O3 Te1 (R-3c), rhodium-on-tellurium substitution, 1 in every 8 substituted; r2SCAN-L; net spin moment of the cell 3 μB; largest spin moment on one atom 1.132 μB
In2 Pd2 Rh1 Sn1 Y3 (Amm2); DFT (PBEsol) (remark: without LO-TO splitting); top optical phonon 185 cm-1
Sc8As3SeS4 (R-3m); HISS; density of states within about 0.4 eV of the Fermi level 0.317 states/eV per atom
Co1 Mg1 O3 (0001) (R-3), 18.0 Å thick; r2SCAN meta-GGA; largest spin moment on one atom 0.745 μB
Pb1 Po1 (001) (Fm-3m), 13.1 Å thick; r2SCAN meta-GGA; surface energy 0.16 J/m2
Hf3ZrTaS10 (P3m1), neutral S vacancy (site 5 of 10), 45-atom cell; rVV10; density of states within about 0.4 eV of the Fermi level 0.367 states/eV per atom
zinc-blende AlAs (110) (F-43m), 8.0 Å thick; SevenNet-0 (machine-learned potential); surface energy 0.58 J/m2
Ag2 Ge1 In2 O6 (C2/m); TASK; hole mass (harmonic mean over directions) 1.765 m_e
Ge1 Hf1 O4 (100) (P4/nbm), 7.6 Å thick; r2SCAN meta-GGA; surface energy 1.10 J/m2
In1 Si1 Te3 (P-31m), beryllium-on-tellurium substitution, 1 in every 18 substituted; MACE-MPA-0+D3(BJ) (machine-learned potential); substitution energy 2.21 eV
Ag2 Hg1 Se3 Si1 Te1 (010) (Cm), 16.7 Å thick; HISS+SOC; ionization energy 6.34 eV
SbAsS3 (Pnma), Cl substituting for S (2-fold site), 1 in 24; rVV10 (remark: doubtful); substitution energy -0.15 eV
SrRhCoSi2 (I-4m2); HSE06 hybrid DFT; density of states within about 0.2 eV of the Fermi level 0.215 states/eV per atom
Cu2 In1 Mg1 (Fm-3m); MS-PBEl; density of states within about 0.2 eV of the Fermi level 0.213 states/eV per atom; mean Fermi velocity 12.67 10⁵ m/s
Bi2 Cd1 K4 (11-20) (R-3m), 15.2 Å thick; DFT (PBEsol); ionization energy 3.11 eV
Ga1 Ni1 Ru2 Sc4 (R-3m), neutral missing gallium atom, 32 atoms/cell; r2SCAN meta-GGA; density of states within about 0.4 eV of the Fermi level 0.510 states/eV per atom
C1 Mn2 Sc1 Si2 Y1 (010) (Cm), 5.5 Å thick; DFT (PBEsol); surface energy 2.35 J/m2
TbAu2Si2 (I4/mmm), neutral Si-on-Au antisite, 25-atom cell; DFT (PBEsol); mean outward shift of the defect site's first shell of neighbours 0.000 Å; largest shift of a host atom 0.053 Å
Ti2PtSi2 (P4/mbm); PET-MAD-S 1.6 (machine-learned potential); bulk modulus 155 GPa
Rh3 Si1 (101) (I4/mcm), 4.3 Å thick; HSEsol; calculated band gap 0.00 eV
W2SSe2Te (P3m1), neutral Se-on-W antisite (next to 3 S and 3 Se), 24-atom cell; DD-r2SCANH (remark: doubtful: the k-points may have missed a band edge, or a crossing of bands); calculated gap between filled and empty levels 0.610 eV
Ag2 In2 Sn1 (100) (P4/mbm), 4.1 Å thick; HSE06 hybrid DFT; work function 3.99 eV
CsMgKTe2 (C2/m); PET-OMAD-S (machine-learned potential); volume 42.8 Å³/atom
ilmenite-type MgGeO3 (R-3), (10-11) surface, 8.2 Å film; TASK; calculated band gap 4.38 eV; vs observed: bulk MgGeO3 (Pbca): optical gap = 5.68 eV (polycrystal, 295 K, diffuse reflectance)